When Cd6SSeTe4 in Cm is calculated with DD-RSH-CAM+SOC, the calculated Eg is 1.66 eV.

We ran hybrid DFT (HSE06) on Cs2TlCl5 in I4mm (uniaxial [110] strain of +1.5%, laterally clamped) and found that its calculated Eg is 3.64 eV.

When Zr2NiS4 in Cm (ε_[010] = -1.5%, uniaxial) is calculated with hybrid DFT (HSE06), the calculated Eg is 0.67 eV.

When Ba3Mg3In2Ga in P-62m is calculated with hybrid DFT (HSE06), the calculated Eg is 0.00 eV.

When Hf3TaSe7Te in P3m1 is calculated with rev-vdW-DF2, the calculated Eg is 0.00 eV.

We ran hybrid DFT (HSE06) on Ti6O in P-31c (+2% biaxial strain in the (0001) plane) and found that its calculated Eg is 0.00 eV.

We ran HSE06+D3 on C4H12Cl2PtS2 in P21/c (external pressure of 1.5 GPa) and found that its calculated Eg is 4.06 eV.

We ran WC on beta-PtO2 and found that its calculated Eg is 0.60 eV. Experiment gives PtO2 (P-3m1) a band gap of 1.8 eV (nanostructure, quoted from Jin et al.).

We ran DFT (PBEsol) on NaIrS2 in P-3m1 and found that its calculated Eg is 1.01 eV.

We ran r2SCAN+D3(BJ) on C18H16O4S2 in P21/c and found that its calculated Eg is 2.82 eV.

When Hf2Pd3Au4 in C2/m (ε_[010] = +1.6%, uniaxial) is calculated with DFT (PBEsol), the calculated Eg is 0.00 eV.

We ran HSE06+D3 on C6H11AuCl2S3 in P212121 (ε_[001] = +2%, uniaxial) and found that its calculated Eg is 4.65 eV.

We ran HISS on beta-UCdO4 (ε_[001] = +1.6%, uniaxial) and found that its calculated Eg is 4.66 eV.

We ran hybrid DFT (HSE06) on PbS in P63mc and found that its calculated Eg is 0.87 eV. In experiments on PbS (NaCl type, Fm-3m), the band gap is 0.42 eV (300 K, direct).

We ran WC on Hf2Ge in I4/mcm ((110) in-plane biaxial strain of +1.6%) and found that its calculated Eg is 0.00 eV. Measurements on unstrained Hf2Ge (I4/mcm) find a band gap of 0 eV (metallic, no gap).

We ran HSE06+D3 on InSeCl in Pmmn (lattice parameters set to ScSeCl values) and found that its calculated Eg is 1.56 eV.

When VNi2Se6 in C2/m (lattice parameters set to VNi2Te6 values) is calculated with rVV10, the calculated Eg is 0.00 eV.

When Ir2NiCu2Al5 in Cm ((010) in-plane biaxial strain of +1.5%) is calculated with HSE12s, the calculated Eg is 0.00 eV.

We ran hybrid DFT (HSE06) on InSnBi in I4mm and found that its calculated Eg is 0.00 eV.

We ran evGW0@PBEsol on CuBiW2O8 in P1 (at 10 GPa) and found that its calculated Eg is 0.84 eV. Experimentally, CuBiW2O8 (P1) at ambient pressure has a band gap of 1.8 eV (powder, UV-visible absorption).

We ran hybrid DFT (HSE06) on MgSiO3 in P21/c ((100) in-plane biaxial strain of +1%) and found that its calculated Eg is 6.69 eV. When unstrained MgSiO3 (enstatite, Pbca) is measured, the band gap is 8.8 eV (300 K, normal-incidence specular reflectance).

We ran vdW-DF-C09 on V2Zr3S3Se7 in P3m1 and found that its calculated Eg is 0.00 eV.

When C5H4N2O3S2 in P-1 is calculated with mTASK, the calculated Eg is 3.10 eV.

When LuNi2 in Fd-3m (lattice parameters set to ScNi2 values) is calculated with hybrid DFT (HSE06), the calculated Eg is 0.00 eV.